1. IrRu3LaSb12 [R-3, No. 148]: r2SCAN mean atomic volume 24 Å^3/atom
2. ZnMgS2(103) surface [I-42d, No. 122]: r2SCAN surface energy γ 0.7 J/m^2
3. TeSeO4 [Pmc21, No. 26]: G0W0@r2SCAN, before the exciton computed QP gap Eg (G₀W₀, no e–h interaction) 4.66 eV
4. K4Pt [P4/mcc]: r2SCAN+rVV10 ΔEf 0.1 eV atom⁻¹
5. FeGaBP3O12 [P63]: r2SCAN+U largest atom-resolved magnetic moment 4.00 Bohr magnetons, magnetization 0.00 T, E(lowest non-FM order) − E(FM) -8 meV per magnetic atom
6. HgSrNaKSbAs [Pmc21, No. 26]: r2SCAN+rVV10 incompressibility 31 GPa
7. VCoGe [Pnma]: r2SCAN ρ 7.79 g/cm3, energy relative to competing phases 97 meV/atom, E_coh 4.70 eV atom⁻¹, density of states at the Fermi level 0.25 per eV per atom
8. PbP [I4mm, No. 107]: r2SCAN ΔEf 0.1 eV atom⁻¹
9. SiSeS [Pna21, No. 33]: r2SCAN shear modulus μ 21 GPa, Young modulus 50 GPa
10. Sr2GeAs4 [I-42d, No. 122]: HSE06 computed energy gap 0.7 eV
11. AlSiO2N [Pca21, No. 29]: r2SCAN mean atomic volume 12 Å^3/atom
12. BiBr3 (bismuth(III) bromide) [R-3c, No. 167]: r2SCAN mean atomic volume 35 Å^3/atom; vs experimental value: BiBr3 (C2/m): volume 36.37 Å³/atom (diffraction)
13. ZrBiYPbO6 [R3, No. 146]: HSE06 with spin-orbit coupling HSE06 single-axis weight of the spin polarisation at the bottom of the conduction band 99 %, HSE06 spin splitting at the conduction band minimum 196 meV, bandgap calculated using HSE06 with SOC 3.69 eV, VBM spin splitting (HSE06) 10 meV, CBM k-linear spin-splitting strength (HSE06+SOC) 0.93 eV Å, HSE06-calculated overall uniaxial share of spin polarisation at the conduction band edge 79 %
14. Na2LiCa3Mg3Sb2AsTe3 [P31m]: r2SCAN ΔEf -1.1 eV atom⁻¹
15. GaCuTeSe [Pmm2, No. 25]: HSE06 computed energy gap 0.4 eV; vs experimental value: GaCuTeSe (I-42d): band gap 1.4 eV (film, optical transmittance and reflectance)
16. Na2ZnTiS4 [I-4]: r2SCAN ρ 2.50 g/cm3, energy relative to competing phases 65 meV/atom, E_coh 3.82 eV atom⁻¹